{"formula": "KLi2Sb", "sg": "R-3m", "xc": "r2SCAN", "conduction-band effective mass [m₀]": 0.25}
{"formula": "ZrSn3S7Se", "sg": "R3m", "xc": "LDA", "calculated band gap [eV]": 0.36}
{"formula": "Mg3GeO", "sg": "Pm-3m", "xc": "vdW-DF2", "calculated band gap [eV]": 0.00}
{"formula": "zinc-blende InSb", "sg": "F-43m", "case": "-1% uniaxial strain along [110]", "xc": "PBEsol", "volume [Å^3/atom]": 34.5, "lab value": "unstrained InSb (F-43m): volume = 34.12 Å³/atom (diffraction)"}